Within MACE-MPA-0 (machine-learned potential), YBa5O6 (C2/m) is found to have a K_0 of 58 GPa.
SnSb3 (I4/mmm) was studied in GGA-PBEsol, where its heat of formation equals 0.00 eV atom⁻¹.
B20 CoSi ((110) plane strained biaxially by +3%, remaining dimensions unchanged) was studied in r²SCAN, where its E(ε) − E(0) equals 30.89 meV/atom and its avg. in-plane stress (+ = tension) equals 14.67 GPa.
TaP (I4_1md) (-1.5% (100) biaxial strain) was studied in GGA-PBEsol, where its E(ε) − E(0) equals 7.744 meV/atom and its avg. in-plane stress (+ = tension) equals -5.405 GPa.
Within LDA, half-Heusler NiYSb is found to have a m_h* (harmonic average over directions) of 0.266 m₀.
Within LDA, Ba2Ag2ZnO2S2 (I4/mmm) is found to have a volume of 17.8 Å3/atom.
In2Mg (I4/mmm) (under uniaxial strain of +4.5% in the [110] direction) was studied in MACE-MPA-0 (machine-learned potential), where its volume equals 25.0 Å3/atom.
Within evGW0@PBEsol, AlKMg2Te4 (I-42m) is found to have a calculated bandgap energy of 3.06 eV.
Within MACE-MPA-0 (machine-learned potential), Mo2Ta (Fd-3m) (remark: without LO-TO splitting) is found to have a maximum zone-center phonon frequency (no LO-TO splitting) of 220 cm^-1.
C2H6Zn (P2_1/c) was studied in r2SCAN+D3(BJ), where its heat of formation equals -0.08 eV atom⁻¹.
ZnCuRuSr (R3m) was studied in GGA-PBEsol, where its volume equals 20.7 Å3/atom.
Mg2CaGe2 (I4/mmm) was studied in LDA, where its heat of formation equals -0.46 eV atom⁻¹.
RhCu2Cl6 (R-3) was studied in rVV10, where its magnetic moment per atom equals 0.10 μB per atom.
Within LDA, SrPb3 (Pm-3m) is found to have a volume of 29.2 Å3/atom. In experiments on SrPb3 (P4/mmm), the volume is 30.84 Å³/atom (diffraction).
Within MACE-MPA-0 (machine-learned potential), Au2Sr2PAs (P-6m2) (under uniaxial strain of +1.2% in the [11-20] direction) is found to have a volume of 24.5 Å3/atom.
Pb3Sn3S2Te4 (Pm) (under uniaxial strain of +0.5% in the [100] direction) was studied in PET-OMat-S (machine-learned potential), where its volume equals 31.9 Å3/atom.
Ba2GeO2S2 (P2_1/m) was studied in MACE-MPA-0 (machine-learned potential) (remark: without LO-TO splitting), where its maximum zone-center phonon frequency (no LO-TO splitting) equals 663 cm^-1.
ZrB12 (Fm-3m) (-1.2% biaxial strain in the (111) plane) was studied in r²SCAN, where its lowest ω_opt(Γ) (< 0 if imaginary) equals 191.1 cm^-1.
CdHgZn2Te4 (Pm) (-2.4% biaxial strain in the (001) plane) was studied in r²SCAN, where its m_h* (harmonic average over directions) equals 0.206 m₀, its E(ε) − E(0) equals 9.325 meV/atom and its avg. in-plane stress (+ = tension) equals -1.919 GPa.
Within GGA-PBEsol, SnBaF6 (Fm-3m) (+0.8% (111) biaxial strain) is found to have a calculated minimum direct energy gap of 5.868 eV.
Co4Pd5 (I4/mmm) was studied in PBEsol+DMFT, where its max. long-lived d moment (PM state) equals 1.527 μ_B, its largest instantaneous d-electron local moment equals 1.869 μ_B and its quasiparticle mass enhancement factor m*/m_b equals 3.869.
Pd5Pt2Co (I4/mmm) (magnetic moments reversed on every other (001) plane) was studied in BEEF-vdW, where its magnetic moment per atom equals 0.00 μB per atom.
MnSe2 (P-3m1) (up-up-down magnetic order) was studied in HSE, where its largest on-site spin moment equals 3.641 μ_B. Experimentally, MnSe2 (cubic, Pa-3) has an ordered moment of 5 μB (for Mn, 4.2 K).
TaBa5Sb3O15 (P3m1) was studied in TPSSh, where its calculated minimum direct energy gap equals 2.137 eV.
Within r²SCAN, Cu3BiSe4 (P-43m) is found to have a near-Fermi-level density of states (DOS, window half-width ≈ 0.2 eV) of 0.589 states/eV per atom.
Within r²SCAN, ScMnC2 (P4/nmm) (remark: doubtful) is found to have a lowest ω_opt(Γ) (< 0 if imaginary) of -120.1 cm^-1.
FeB (Cmcm) (under uniaxial strain of +1% in the [010] direction) was studied in GGA-PBEsol, where its mean lateral strain ε_lat equals -0.289 %.
Within OFR2, Al5Pt2Ir3 (P4/mmm) (+1% (001) biaxial strain) is found to have a volume of 13.8 Å3/atom.
Within OFR2, SnGe2SeTe2 (P-3m1) (+1% biaxial strain in the (11-20) plane) is found to have a near-Fermi-level density of states (DOS, window half-width ≈ 0.2 eV) of 0.024 states/eV per atom.
CdIn2MgCl6 (R3) was studied in r²SCAN, where its m_h* (harmonic average over directions) equals 1.603 m₀.
Within GGA-PBEsol, Tm3PbC (Pm-3m) is found to have a heat of formation of -0.50 eV atom⁻¹.
Within HSE, B7N3P3As (Imm2) (under uniaxial strain of +1.6% in the [001] direction) is found to have a calculated minimum direct energy gap of 1.233 eV.